First-principles data

* Ga$_5$B$_3$Sb$_8$ (R3m, rhombohedral): PBEsol (remark: metallic, and in good metals electrons carry most of the heat; the lattice part leaves out scattering by electrons, so may be too high) lowest optical phonon at the zone centre (negative if imaginary) 26.08 cm⁻¹, mean lattice thermal conductivity at 300 K 18.68 W/(m K), lattice thermal conductivity across the c axis at 300 K 21.52 W/(m K), lattice thermal conductivity along the c axis at 300 K 12.98 W/(m K), mean lattice thermal conductivity at 300 K with a single isotope of each element 19.29 W/(m K)
* CaZnHg4Se4Te2 (Cm), at 4 GPa: r2SCAN volume 29 Å³ per atom
* L12 Mn$_3$Ge, +2.4% [001] uniaxial strain, lateral dimensions fixed: LAK density of states within about 0.2 eV of the Fermi level 0.961 states/eV per atom, mean Fermi velocity 3.803 10⁵ m/s, spin polarisation near the Fermi level -62.47 %, largest spin moment on one atom 3.957 μB; vs experimental value: unstrained Mn3Ge (Pm-3m): ordered moment = 0.87 μB (powder, for Mn, saturation magnetisation per Mn)
* KAuCl2 (P63/mmc): r2SCAN (remark: without LO-TO splitting) highest zone-center phonon 351 cm⁻¹
* LiSr$_2$AgO$_4$ (P4/mmm, tetragonal): PBEsol (remark: without LO-TO splitting) highest zone-center phonon 583 cm⁻¹
* ordered BeS$_{0.2}$Te$_{0.8}$ (R3m, rhombohedral): MACE-MPA-0 (machine-learned potential) shear modulus (Hill average) 33.72 GPa, Young's modulus (Hill average) 85.74 GPa, elastic constant C11 110.1 GPa, elastic constant C12 44.14 GPa, elastic constant C13 29.76 GPa, elastic constant C33 135.1 GPa
* In$_3$PSb$_2$ (Pmm2, orthorhombic): PBEsol bulk modulus 49 GPa
* SrMg2H6 (P-31m), -2.25% biaxial strain in the (11-20) plane, other dimensions held: PBEsol (remark: without LO-TO splitting) highest zone-center phonon 1371 cm⁻¹
* NaVCl$_3$ (P6$_3$/mmc, hexagonal): PBEsol (remark: not the ground state; doubtful: it relaxed to a cell whose proportions differ from the given one's by over 8%) largest spin moment on one atom 1.995 μB
* NaBiSTe (R3m, rhombohedral): r2SCAN (remark: without LO-TO splitting) highest zone-center phonon 201 cm⁻¹
* c-BN, shear strain of +3% between the [110] and [001] directions: WC calculated band gap 4.3 eV; vs experimental value: unstrained BN (zincblende, F-43m): band gap = 6.4 eV (300 K)
* Hf$_4$NbWAl$_6$ (C2/m, monoclinic): HSE06 (remark: without LO-TO splitting) highest zone-center phonon 326 cm⁻¹
* ordered Mg$_{0.75}$Cd$_{0.25}$Se (Cm, monoclinic): PBEsol shear modulus (Hill average) 14.45 GPa, Young's modulus (Hill average) 39.46 GPa, highest zone-centre vibration of the computed cell 307.1 cm⁻¹, energy of mixing from CdSe and MgSe in the P63mc structure 2.203 meV/atom, Poisson's ratio (Hill average) 0.365, longitudinal speed of sound in a polycrystal 4.178 km/s
* BeZn$_3$S$_4$ (P$\bar{4}$3m, cubic): PBEsol (remark: without LO-TO splitting) highest zone-center phonon 507 cm⁻¹
* ZrMo$_2$N$_3$ (P4/nmm, tetragonal): HISS volume 10 Å³ per atom
* TlTeH (P$\bar{1}$, triclinic): LDA volume 27 Å³ per atom